Compound, Symmetry, System, Theory, Remark, Result, experimental value
NaNdSe2, No. 166, -, PET-OMat-S (machine-learned potential), -, formation energy from the elements -1.69 eV atom⁻¹, -
LaNiO4, No. 2, uniaxially strained by +2% along [001], PET-OMat-S (machine-learned potential), -, E(ε) − E(0) 1.413 meV atom⁻¹; axial stress under uniaxial loading (tensile positive) 1.753 GPa, -
Cu2CdSiSSe3, No. 8, -, DFT (PBEsol), without LO-TO splitting, highest optical phonon frequency at Γ 455 cm-1, -
TaPdS2, No. 166, constrained to the VPdS2 lattice, HSE06 hybrid DFT, -, computed band gap 0.00 eV, -
Mg2Zn3S2SeTe2, No. 8, -, PET-OMat-S (machine-learned potential), -, V/N 25.8 Å³ per atom, -
Ba5MgS6, No. 12, -, DFT (PBEsol), doubtful, m_e* 0.46 m_e, -
triclinic strontium magnesium molybdenum oxide, -, -, PET-OMAD-S (machine-learned potential), -, V/N 12.2 Å³ per atom, volume 12.27 Å³/atom (diffraction)
Ti4ZnC2S, No. 187, -, SevenNet-0 (machine-learned potential), -, compression modulus 126 GPa, -
Ag2HgSnS3Se, No. 8, -, r²SCAN+SOC, -, V/N 25.4 Å³ per atom, -
Mg2BrI3, Pm, -, HSE06+D3, without LO-TO splitting, highest optical phonon frequency at Γ 275 cm-1, -
InAuSb2, No. 115, -, DFT (PBEsol), -, formation energy from the elements 0.08 eV atom⁻¹, -
FeBr4, No. 65, -, SCAN+rVV10, -, net spin moment 0.00 μB/atom, -